First-principles data

crystal	space group	functional	result	experiment
monoclinic AgSCN	-	HSE06	calculated minimum direct band gap 3.74 eV; calculated electronic band gap E_g with SOC included 3.45 eV	AgSCN (C2/c): band gap = 3.4 eV (powder, nanostructure, diffuse reflectance)
orthorhombic Cu5Sc6Ge	#71	r2SCAN	(ρλ)_max (worst transport axis) 20.4 ×10⁻¹⁶ Ω m²	-